DFT results

Crystal, Symmetry, System, Functional, Remark, Result, lab value
(10-10)-oriented CuAuSb2 surface, P-3m1, 11.1 Å film, DFT (LDA), doubtful: it includes the strain energy of another functional's geometry, surface formation energy 0.61 J m-2, -
Cd3PbSn2S6, Pm, -, DFT (LDA), doubtful: it includes the strain energy of another functional's geometry, heat of formation -0.53 eV per atom, -
boron nitride, Fmm2, "freestanding sheet, 3 layers", non-SCC DFTB+LJ (tight binding), -, theoretical band gap 3.79 eV, "BN (hexagonal, P63/mmc): band gap = 5.9 eV (monolayer, 298 K, approximate value)"
C49 titanium disilicide, Cmcm, -, DFT-PBE, -, unit-cell parameter a 3.547 Å; b lattice parameter 13.56 Å; c-axis lattice parameter 3.578 Å; crystal density 4.017 g/cm³; average nearest-neighbor distance 2.503 Å; minimum interatomic distance 2.402 Å, "density = 3.9 g/cm³ (C49); TiSi2 (Cmcm): a = 3.55, b = 13.49, c = 3.55 Å (film, X-ray diffraction, on the paper's own axes)"
(110)-oriented zinc-blende titanium carbide surface, F-43m, 8.4 Å film, DFT-PBEsol, -, E_vac − E_CBM 3.41 eV, -
SnCu2Ag, P-6m2, "substitutional In impurity at the Sn site, 1 in 8", DFT (r2SCAN), -, substitution energy -0.11 eV, -
β-HgS, F-43m, "(110) surface, 8.3 Å film", Stillinger-Weber (force field), -, surface formation energy 0.66 J m-2, -
Mo3S4SeTe, Cm, "Br substituting for S (site 1 of 4), 1 in 20", r²SCAN+D3(BJ), -, unit-cell parameter a 13.14 Å; b lattice parameter 3.258 Å; c-axis lattice parameter 9.958 Å; average of the 3 shortest interatomic distances from the doping site 2.591 Å; atomic volume change ΔΩ/Ω_0 1.097 %, -
RhCo4, Immm, "(010) surface, 7.0 Å film", DFT-PBEsol, -, surface formation energy 2.78 J m-2, -
SrRbCl3, Cmcm, -, PBE+D3(BJ), -, heat of formation -2.43 eV per atom, -
trigonal selenium, -, "neutral Cu interstitial, 27-atom cell, from the pure elements", r²SCAN+D3(BJ), doubtful: it includes the strain energy of another functional's geometry, formation energy E_f 1.36 eV, -
low cristobalite (silica), -, "(100) slab, 10.2 Å film", DFT-PBE, -, average nearest-neighbor distance 1.596 Å; slab thickness d between the centres of the outermost atoms 9.517 Å; minimum interatomic distance 1.539 Å, -
AlGaAu, F-43m, -, DFT-PBE, without LO-TO splitting, highest Γ-point phonon frequency 218 cm^-1, -
Hf2SrBaO6, I-42m, -, DFT-PBE, -, electron band mass 0.64 mₑ, -
(11-20)-oriented AlIn4As2Sb3 surface, R3m, 9.0 Å film, DFT-PBE, -, average nearest-neighbor distance 2.693 Å; slab thickness d between the centres of the outermost atoms 7.764 Å; minimum interatomic distance 2.655 Å, -
GaB2N3, Imm2, "substitutional C impurity at the N site (3-fold site), 1 in 15", DFT (LDA), doubtful: it includes the strain energy of another functional's geometry, substitution energy 4.20 eV, -